crystal & space group & functional & cell volume per atom [Å3/atom] & measured \\
\hline
tetragonal Cd1 Li5 Nb1 Rh4 Sc4 Sn5 & I$\bar{4}$, No. 82 & r²SCANh & 16.9 & - \\
monoclinic Co1 Nb2 O8 Sn1 & C2/m, No. 12 & r²SCAN+U & 11.7 & - \\
BaAgScTe3 & Pnma & r2SCAN & 31.5 & - \\
hexagonal Al3 Fe1 N4 & P6$_3$mc, No. 186 & PBEsol & 10.7 & - \\
SnTa2MoSe3S3 & P3m1 & r2SCAN & 21.2 & - \\
Nb2Cu & P4/nmm & r2SCAN & 16.1 & - \\
monoclinic Ag1 Cs1 In3 Rb1 Te6 & C2/c, No. 15 & r2SCAN & 40.2 & - \\
RbNbO3 & Cc & r2SCAN & 15.5 & RbNbO3 (P-1): volume 17.27 Å³/atom (diffraction) \\
triclinic Cd3 Ge1 Li2 S2 Te4 & P1, No. 1 & r2SCAN & 28.4 & - \\
LiTiPtIn & P4/nmm & r2SCAN & 16.6 & - \\
Cd2InSbS2 & Imm2 & HSE06 & 28.6 & - \\
triclinic K4 Mg1 P14 & P$\bar{1}$, No. 2 & LAK & 28.4 & - \\